Computed values

formula, symmetry, case, theory, remark, result, measured
Al4P3As, #115, -1.6% uniaxial strain along [100], GFN1-xTB (tight binding), -, cell volume per atom 21 Å3/atom, -
TaIr2Cu, I4/mmm, -, GGA-PBEsol, -, cell volume per atom 14 Å3/atom, -
Rh2Mn, #12, on the lattice of MnPd2, r²SCAN, -, density of states N(E) averaged over approximately EF ± 0.2 eV 1.092 states/eV per atom; electron spin polarization in an energy window around EF 35.34 %; highest spin moment of any atom 4.068 μ_B, -
CaCsP, #129, -, r²SCAN, -, a-axis lattice constant 5.083 Å; c lattice constant 8.102 Å; density ρ 3.236 g cm⁻³; average nearest-neighbor distance 3.157 Å; minimum first-shell distance around P 2.899 Å; longest P bond length in the first coordination shell 2.899 Å, -
Be2BaAs2, #139, -, r2SCANh, -, calculated electronic band gap 0.9 eV, -
Hf4RhCd, P4/mmm, -, rev-vdW-DF2, -, calculated electronic band gap 0.0 eV, -
Ag3Cd, Pm-3m, -, r²SCAN, -, density of states N(E) averaged over approximately EF ± 0.2 eV 0.261 states/eV per atom; mean Fermi velocity ⟨vF⟩ 13.38 10⁵ m/s, -
zircon-type ScVO4, I41/amd, at 4 GPa, GGA-PBEsol, -, cell volume per atom 11 Å3/atom, ScVO4 (I41/amd) at ambient pressure: volume = 11.72 Å³/atom (diffraction)
Mg3BeSeTeS2, #8, -1.6% uniaxial strain along [010], HSE06, -, calculated electronic band gap 3.3 eV, -
InSbS3, #36, +2.4% uniaxial strain along [010], r2SCAN+D3(BJ)-ATM, -, energy difference ΔE with respect to the unstrained lattice 1.220 meV per atom; uniaxial stress σ (positive in tension) 0.631 GPa, -
BeNa2S2, #72, -, r²SCAN, -, direction-averaged optical dielectric constant 3.709; zero-frequency electronic refractive index (directional average) 1.926, -
Ir5Re, #65, -, r²SCAN, -, a-axis lattice constant 3.849 Å; cell length b 11.52 Å; c lattice constant 3.859 Å; density ρ 22.27 g cm⁻³; average nearest-neighbor distance 2.681 Å; minimum first-shell distance around Ir 2.666 Å, -
KIBr2, P63/mmc, -, HSE06, -, stiffness matrix element C13 7.75 GPa; stiffness matrix element C33 21.59 GPa; stiffness matrix element C44 0.39 GPa; Poisson's ratio from the Hill-averaged bulk and shear moduli 0.426, -
Ac4N2O3, C2/m, -, TM, -, formation enthalpy -2.3 eV/atom, -
TaTi3N2, #44, -, revTPSS, -, calculated electronic band gap 0.0 eV, -
Sc2O2S, P-3m1, -, SevenNet-0 (machine-learned potential), -, lowest zone-center optical phonon frequency (negative if imaginary) 171.0 cm^-1, -
HgGaNiCo, #47, -, HSE06, doubtful: the cell and its end members may not have kept one structure, excess enthalpy over a mechanical mixture of P4/mmm CoNiGa2 and P4/mmm CoNiHg2 377.4 meV per atom, -
MoW2Ta, #71, at 16 GPa, EAM (force field), -, cell volume per atom 15 Å3/atom, -
SbNO, #9, -, SCAN+rVV10, -, cell volume per atom 19 Å3/atom, -
AgZnInS3, Cm, -, GGA-PBEsol, -, formation enthalpy -0.6 eV/atom, -
CuFr5O2Te, #123, -, r²SCAN, -, lowest zone-center optical phonon frequency (negative if imaginary) 26.06 cm^-1, -
La2Rb2SSe3, #156, on the lattice of Cs2La2SSe3, r²SCAN, -, static relative permittivity 13, -
PtTiS4, #164, -, LDA, -, cell volume per atom 17 Å3/atom, -
RbCs3Se2, #115, -, PET-MAD-S 1.6 (machine-learned potential), -, formation enthalpy -1.3 eV/atom, -